Simulation summary

Q: What does r²SCAN give for Ca$_{16}$AuSi$_7$O$_{32}$ (space group Cm, No. 8) (remark: the magnetic order is undecided)?
A: The largest local moment is 0.72 Bohr magnetons, the J$_s$ is 0.04 T and the magnetic energy difference ΔE = E$_{other}$ − E$_{FM}$ (lowest-energy other order) is 0.0 meV per magnetic atom.

Q: What does r²SCAN give for MgInCrS4 (space group Imma)?
A: The largest local moment is 2.79 Bohr magnetons, the J$_s$ is 0.00 T and the magnetic energy difference ΔE = E$_{other}$ − E$_{FM}$ (lowest-energy other order) is -9 meV per magnetic atom.

Q: What does r2SCAN+rVV10 give for NiV$_2$S$_4$ (space group P$\bar{3}$m1, No. 164)?
A: The largest local moment is 0.76 Bohr magnetons, the J$_s$ is 0.00 T, the absolute DOS spin polarization at E$_F$ is 0.00 % and the magnetic energy difference ΔE = E$_{other}$ − E$_{FM}$ (lowest-energy other order) is -11 meV per magnetic atom.

Q: What does PBE0 give for AuSc$_7$In$_8$F$_{48}$ (space group R$\bar{3}$, No. 148) (remark: the magnetic order is undecided)?
A: The largest local moment is 1.12 Bohr magnetons and the J$_s$ is 0.02 T.

Task: estimate the r²SCAN result for SmCo9Si4 (space group I4/mcm, No. 140) (remark: 4f moments left out).
Answer: largest local moment 1.65 Bohr magnetons, J$_s$ 0.69 T, absolute DOS spin polarization at E$_F$ 53 % and magnetic energy difference ΔE = E$_{other}$ − E$_{FM}$ (lowest-energy other order) 21 meV per magnetic atom
In experiments on it, the saturation moment per atom is 0.1085 μB (2 K, magnetisation at 6 T).

Task: estimate the r²SCAN result for ordered Gd$_3$In$_{0.125}$Ga$_{0.875}$O$_6$ (space group Cm, No. 8) (remark: the magnetic order is undecided).
Answer: largest local moment 6.86 Bohr magnetons, J$_s$ 0.00 T and magnetic energy difference ΔE = E$_{other}$ − E$_{FM}$ (lowest-energy other order) -3 meV per magnetic atom

Q: What does r2SCAN+rVV10 give for Pr$_2$CoSn$_4$ (space group Amm2, No. 38) (remark: 4f moments left out)?
A: The largest local moment is 1.01 Bohr magnetons, the J$_s$ is 0.00 T, the absolute DOS spin polarization at E$_F$ is 0.00 % and the magnetic energy difference ΔE = E$_{other}$ − E$_{FM}$ (lowest-energy other order) is -5 meV per magnetic atom.

Q: What does r²SCAN give for α-iron(III) oxide?
A: The largest local moment is 3.70 Bohr magnetons, the J$_s$ is 0.00 T and the magnetic energy difference ΔE = E$_{other}$ − E$_{FM}$ (lowest-energy other order) is -397 meV per magnetic atom.
In experiments on Fe2O3 (R-3c), the ordered moment is 4.9 μB (α, for Fe) and the saturation magnetisation is 0.00264 T (hematite, 273 K, weak moment of canted antiferromagnet).

Q: What does r²SCAN give for Cs$_2$Au$_3$Sn$_2$ (space group R$\bar{3}$m, No. 166)?
A: The largest local moment is 0.29 Bohr magnetons, the J$_s$ is 0.00 T, the absolute DOS spin polarization at E$_F$ is 0.00 % and the magnetic energy difference ΔE = E$_{other}$ − E$_{FM}$ (lowest-energy other order) is -8 meV per magnetic atom.

Task: estimate the r²SCAN result for La$_3$Tl (space group Pm$\bar{3}$m, No. 221) (remark: the magnetic order is undecided).
Answer: largest local moment 0.23 Bohr magnetons, J$_s$ 0.09 T, absolute DOS spin polarization at E$_F$ 17 % and magnetic energy difference ΔE = E$_{other}$ − E$_{FM}$ (lowest-energy other order) 3.4 meV per magnetic atom

Q: What does r²SCAN give for Mn$_2$Co$_3$Ge (space group P$\bar{3}$m1, No. 164)?
A: The largest local moment is 3.18 Bohr magnetons, the J$_s$ is 1.53 T, the absolute DOS spin polarization at E$_F$ is 89 % and the magnetic energy difference ΔE = E$_{other}$ − E$_{FM}$ (lowest-energy other order) is 55 meV per magnetic atom.

Q: What does r²SCAN give for potassium manganate (K$_2$MnO$_4$) (space group Pnma, No. 62) (remark: the magnetic order is undecided)?
A: The largest local moment is 0.75 Bohr magnetons, the J$_s$ is 0.10 T and the magnetic energy difference ΔE = E$_{other}$ − E$_{FM}$ (lowest-energy other order) is 1 meV per magnetic atom.

Q: What does r2SCAN+U give for ordered Ba$_{0.25}$Sr$_{0.75}$CaCoP$_2$O$_8$ (space group P1, No. 1)?
A: The largest local moment is 2.59 Bohr magnetons, the J$_s$ is 0.00 T and the magnetic energy difference ΔE = E$_{other}$ − E$_{FM}$ (lowest-energy other order) is -2 meV per magnetic atom.

Task: estimate the r2SCAN+rVV10 result for AgHg3Cl8 (space group P-1).
Answer: largest local moment 0.37 Bohr magnetons, J$_s$ 0.00 T and magnetic energy difference ΔE = E$_{other}$ − E$_{FM}$ (lowest-energy other order) -14 meV per magnetic atom

Q: What does r²SCAN give for Zr10MnBi5 (space group I422)?
A: The largest local moment is 3.77 Bohr magnetons, the J$_s$ is 0.00 T, the absolute DOS spin polarization at E$_F$ is 0.00 % and the magnetic energy difference ΔE = E$_{other}$ − E$_{FM}$ (lowest-energy other order) is -21 meV per magnetic atom.

Q: What does r2SCAN+rVV10 give for MgV$_2$O$_5$ (space group Cmcm, No. 63)?
A: The largest local moment is 0.69 Bohr magnetons, the J$_s$ is 0.00 T and the magnetic energy difference ΔE = E$_{other}$ − E$_{FM}$ (lowest-energy other order) is -5 meV per magnetic atom.